DFT results

PET-OMat-S (machine-learned potential) run on Cs4MnNi3F12 (R-3m) finished: lowest ω_opt(Γ) (< 0 if imaginary) = 59.12 1/cm
MACE-MPA-0 (machine-learned potential) run on orthorhombic Au₃TaS₂Te₂ (#35), (010) biaxial strain, ε = -1.6% finished: E(ε) − E(0) = 1.791 meV per atom, average in-plane normal stress (+ tensile, − compressive) = -0.662 GPa
PET-MAD-S 1.6 (machine-learned potential) run on monoclinic HfTiSi₂O₈ (#6), (001) biaxial strain, ε = -3% finished: average volume per atom = 9.3 Å³/atom
WC run on cubic K₂Sn₂O₃ (#199), (111) biaxial strain, ε = +1.6% finished: average volume per atom = 20.8 Å³/atom [observed: unstrained K2Sn2O3 (R-3m): volume = 21.28 Å³/atom (diffraction)]
PBE+D3(BJ) run on triclinic SeS (#1), P1 ordering, 67% unlike pairs finished: D_calc = 3.932 g/cc, mean nearest-neighbour distance = 2.208 Å, b-axis lattice constant = 6.214 Å, lattice parameter c = 6.278 Å [observed: SeS (phase not stated): density = 3.056 g/cm³ (273 K)]
PBE run on TlSe-type InGaSe₂, (100) biaxial strain, ε = -1.5% finished: average volume per atom = 26.2 Å³/atom
GW (G0W0 from PBE) run on hexagonal WMoS₄ (#187), pressure: 0.5 GPa finished: theoretical VBM–CBM gap = 1.16 eV [observed: WMoS4 (alloy, P63/mmc) at ambient pressure: band gap = 1.4 eV (photoluminescence at ambient conditions)]
PBE run on wurtzite ZnS (P63mc), -1.5% biaxial strain in the (0001) plane (remark: without LO-TO splitting) finished: highest phonon wavenumber at q = 0 (without LO–TO splitting) = 327 1/cm [observed: unstrained ZnS (F-43m): highest zone-centre phonon = 277 cm⁻¹ (Raman scattering at room temperature)]